Simulation summary

With r2SCAN+rVV10, we obtain for Bi2Th5S13 (#164) a cell volume per atom of 29 Å³/atom.
Calculations on AgGdO2 (#166) with r²SCAN yield a cell volume per atom of 17 Å³/atom.
Calculations on tetragonal sodium tetrathioantimonate (#114) with GGA-PBE yield a cell volume per atom of 24 Å³/atom. When Na3SbS4 (P-421c) is measured, the volume is 23.39 Å³/atom (diffraction).
With r2SCAN+U, we obtain for FeSbO3F (Amm2) a cell volume per atom of 12 Å³/atom.
Calculations on Fe4O5 (#87) with r2SCAN+U yield a cell volume per atom of 10 Å³/atom. In the lab, Fe4O5 (Cmcm) shows a volume of 9.94 Å³/atom (diffraction).
With optB86b-vdW, we obtain for YBiTe3 (#160) a cell volume per atom of 34 Å³/atom.
With GGA-PBE, we obtain for Cs4HgAs2 (#166) a cell volume per atom of 50 Å³/atom.
With r²SCAN, we obtain for TlTaB2O6 (Ama2) a cell volume per atom of 14 Å³/atom.